| Crystal | Symmetry | System | Theory | Result | experiment |
|---|---|---|---|---|---|
| beta-lithium orthotantalate | C2/c, no. 15 | niobium atom occupying a tantalum lattice site (NbTa), 1/4 substitution | r2SCAN | calculated widest gap near the Fermi level 4.766 eV; calculated gap between filled and empty levels 4.766 eV | undoped Li3TaO4 (C2/c): smallest direct gap 4.85 eV (diffuse reflectance) |
| BaIrP | P213, no. 198 | sulfur atom occupying a phosphorus lattice site (SP), 1/8 substitution | PET-OMat-S (machine-learned potential) | substitution energy 0.20 eV | - |
| (110)-oriented Rh5CoAl4 surface | P4/mmm, no. 123 | 6.3-Å-thick slab | vdW-DF | density of states within about 0.2 eV of the Fermi level 0.666 states/eV per atom; spin polarisation near the Fermi level -27.55 %; largest spin moment on one atom 2.092 μB | - |
| MgCd7S4Se4 | P1, no. 1 | zinc atom occupying a cadmium lattice site (ZnCd) (site 2 of 7), 1/14 substitution | PBEsol | substitution energy -0.17 eV | - |